Calculated properties

Task: estimate the Boltzmann equation in r2SCAN result for Lu2O2S [#164] (temperature: 300).
Answer: κl,avg at T = 300 K (r²SCAN) 15.07 W m-1 K-1, κ_lat along the lowest-conductivity axis (T = 300 K, BTE, r²SCAN) 11.12 W m-1 K-1, κph anisotropy ratio (max/min, 300 K, r2SCAN-BTE) 1.53, average frequency-normalised phonon broadening at 300 K at the r2SCAN level 1.1 % and coherence fraction κC/(κP + κC) at 300 K from r2SCAN BTE calculations 1 %

Q: What does Boltzmann equation in r2SCAN give for NaAlSeS [#33] (temperature: 300)?
A: The κl,avg at T = 300 K (r²SCAN) is 1.22 W m-1 K-1, the κ_lat along the lowest-conductivity axis (T = 300 K, BTE, r²SCAN) is 0.91 W m-1 K-1, the κph anisotropy ratio (max/min, 300 K, r2SCAN-BTE) is 1.76, the mean relative phonon linewidth at 300 K (BTE, r2SCAN) is 6.0 % and the coherence fraction κC/(κP + κC) at 300 K from r2SCAN BTE calculations is 23 %.

Task: estimate the Boltzmann equation in r2SCAN result for La3O2NSe [#160] (temperature: 300).
Answer: κl,avg at T = 300 K (r²SCAN) 5.7 W m-1 K-1

Task: estimate the Boltzmann equation in r2SCAN result for CuBe2BS4 [#121] (temperature: 300).
Answer: κl,avg at T = 300 K (r²SCAN) 21.9 W m-1 K-1, κ_lat along the lowest-conductivity axis (T = 300 K, BTE, r²SCAN) 21.42 W m-1 K-1, κph anisotropy ratio (max/min, 300 K, r2SCAN-BTE) 1.06, mean relative phonon linewidth at 300 K (BTE, r2SCAN) 0.8 % and coherence fraction κC/(κP + κC) at 300 K from r2SCAN BTE calculations 1 %

Task: estimate the Boltzmann equation in r2SCAN result for IrPS [#29] (temperature: 300).
Answer: κl,avg at T = 300 K (r²SCAN) 51.5 W m-1 K-1

Q: What does Boltzmann equation in r2SCAN give for zircon-type YAsO4 [I41/amd] (temperature: 300)?
A: The κl,avg at T = 300 K (r²SCAN) is 13.4 W m-1 K-1, the κ_lat along the lowest-conductivity axis (T = 300 K, BTE, r²SCAN) is 11.11 W m-1 K-1, the κph anisotropy ratio (max/min, 300 K, r2SCAN-BTE) is 1.61, the mean relative phonon linewidth at 300 K (BTE, r2SCAN) is 1.2 % and the coherence fraction κC/(κP + κC) at 300 K from r2SCAN BTE calculations is 3 %.

Experimentally, Lu2Si2O7 (C2/m) has a thermal conductivity of 8.7 W/(m K) (polycrystal, 295 K, steady-state thermoreflectance).
Task: estimate the Boltzmann equation in r2SCAN result for Lu2Si2O7 [C2/m] (temperature: 300).
Answer: κl,avg at T = 300 K (r²SCAN) 9.2 W m-1 K-1

Q: What does Boltzmann equation in r2SCAN give for CaH2 [#225] (temperature: 300)?
A: The κl,avg at T = 300 K (r²SCAN) is 22.2 W m-1 K-1, the κ_lat along the lowest-conductivity axis (T = 300 K, BTE, r²SCAN) is 22.16 W m-1 K-1, the κph anisotropy ratio (max/min, 300 K, r2SCAN-BTE) is 1.00, the mean relative phonon linewidth at 300 K (BTE, r2SCAN) is 2.7 % and the coherence fraction κC/(κP + κC) at 300 K from r2SCAN BTE calculations is 1 %.

Experiment gives TiO2 (rutile, P42/mnm) a thermal conductivity of 8.4 W/(m K) (300 K).
Task: estimate the Boltzmann equation in r2SCAN result for TiO2-II (temperature: 300).
Answer: κl,avg at T = 300 K (r²SCAN) 7.6 W m-1 K-1, κ_lat along the lowest-conductivity axis (T = 300 K, BTE, r²SCAN) 5.44 W m-1 K-1, κph anisotropy ratio (max/min, 300 K, r2SCAN-BTE) 1.68, mean relative phonon linewidth at 300 K (BTE, r2SCAN) 2.7 % and coherence fraction κC/(κP + κC) at 300 K from r2SCAN BTE calculations 10 %

Task: estimate the Boltzmann equation in r2SCAN result for CdSeO3 [#62].
Answer: κl,avg at T = 300 K (r²SCAN) 3.83 W m-1 K-1

In experiments on BeO (P63mc), the thermal conductivity is 270 W/(m K) (substrate ceramic).
Task: estimate the Boltzmann equation in r2SCAN result for BeO [#216] (temperature: 300).
Answer: κl,avg at T = 300 K (r²SCAN) 458 W m-1 K-1, κ_lat along the lowest-conductivity axis (T = 300 K, BTE, r²SCAN) 458.44 W m-1 K-1, κph anisotropy ratio (max/min, 300 K, r2SCAN-BTE) 1.00, mean relative phonon linewidth at 300 K (BTE, r2SCAN) 0.2 % and coherence fraction κC/(κP + κC) at 300 K from r2SCAN BTE calculations 0.0 %

Task: estimate the Boltzmann equation in r2SCAN result for Pb2Sm2O7 [#227] (temperature: 300).
Answer: κl,avg at T = 300 K (r²SCAN) 5.69 W m-1 K-1, κ_lat along the lowest-conductivity axis (T = 300 K, BTE, r²SCAN) 5.69 W m-1 K-1, κph anisotropy ratio (max/min, 300 K, r2SCAN-BTE) 1.00, average frequency-normalised phonon broadening at 300 K at the r2SCAN level 3.9 % and coherence fraction κC/(κP + κC) at 300 K from r2SCAN BTE calculations 9 %